Calculated properties

r²SCAN predicts that VFe in Fd-3m, No. 227 has a magnetic moment of 0.49 μ_B/atom. Measurements on VFe (Pm-3m) find a saturation moment per atom of 0.41 μB (saturation magnetisation). r²SCAN+rVV10 gives La2CoAg in P21/m, No. 11 a magnetic moment of 0.00 μ_B/atom. r²SCAN predicts that chalcopyrite cadmium silicon phosphide has a magnetic moment of 0.00 μ_B/atom. r²SCAN predicts that yttrium zirconate pyrochlore has a magnetic moment of 0.00 μ_B/atom. r²SCAN+U predicts that K2CeMnO4 in P2/c (remark: the magnetic order is undecided) has a magnetic moment of 0.00 μ_B/atom. r²SCAN+D4 gives ordered Bi2Te2.5S0.5 in Cm, No. 8 a magnetic moment of 0.00 μ_B/atom. r²SCAN gives K3ThF7 in Cm, No. 8 a magnetic moment of 0.00 μ_B/atom. r²SCAN+rVV10 gives Hg3In4S in Cmmm, No. 65 a magnetic moment of 0.00 μ_B/atom. r²SCAN+U gives BaMnP2O7 in P-1, No. 2 a magnetic moment of 0.00 μ_B/atom. r²SCAN gives Gd4AsSe3 in I4/mmm, No. 139 a magnetic moment of 0.00 μ_B/atom. HSE gives germanium diselenide in I-42d, No. 122 a magnetic moment of 0.00 μ_B/atom. vdW-DF3-opt2 predicts that LiBa2Cu in P63/mmc, No. 194 has a magnetic moment of 0.00 μ_B/atom. r²SCAN gives VCrB2 in Amm2, No. 38 a magnetic moment of 0.00 μ_B/atom. r²SCAN gives Zr6N2H in Pnnm, No. 58 a magnetic moment of 0.00 μ_B/atom. r²SCAN gives Fe4Co8GaSi3 in R-3m, No. 166 a magnetic moment of 1.44 μ_B/atom. r²SCAN predicts that Ti3Ni2Zn3 in R-3m, No. 166 has a magnetic moment of 0.00 μ_B/atom. optB86b-vdW predicts that Bi3InS6 in P21/m, No. 11 has a magnetic moment of 0.00 μ_B/atom. r²SCAN gives Cs3SCl in Pnma a magnetic moment of 0.00 μ_B/atom. r²SCAN gives Tm5Rh4Ge10 in P4/mbm, No. 127 (remark: 4f moments left out) a magnetic moment of 0.00 μ_B/atom. r²SCAN predicts that Rb2AgScCl6 in Fm-3m, No. 225 has a magnetic moment of 0.00 μ_B/atom. r²SCAN gives Zr2CdTl in Cmmm, No. 65 a magnetic moment of 0.00 μ_B/atom. r²SCAN predicts that Ag2CdZn in P4/mmm has a magnetic moment of 0.00 μ_B/atom. r²SCAN+rVV10 gives boron carbide in Cm, No. 8 a magnetic moment of 0.00 μ_B/atom. r²SCAN gives perovskite calcium ruthenium trioxide a magnetic moment of 0.40 μ_B/atom. r²SCAN gives Nb4AlC2 in Cmcm, No. 63 a magnetic moment of 0.00 μ_B/atom. r²SCAN predicts that TiCo6Ni in Fm-3m, No. 225 has a magnetic moment of 1.20 μ_B/atom. HSEsol gives Ba4In2Te2S5 in P4/mbm, No. 127 a magnetic moment of 0.00 μ_B/atom. r²SCAN predicts that Sc4BSe3 in R-3m has a magnetic moment of 0.00 μ_B/atom. r²SCAN predicts that GdRuO4 in C2/c, No. 15 has a magnetic moment of 0.00 μ_B/atom. r²SCANh predicts that SrMg3SiN4 in I41/a, No. 88 has a magnetic moment of 0.00 μ_B/atom. r²SCAN+rVV10 predicts that Na3Cd2In9 in Immm has a magnetic moment of 0.00 μ_B/atom. r²SCAN predicts that Hf3NbAl2C2 in P3m1 has a magnetic moment of 0.00 μ_B/atom.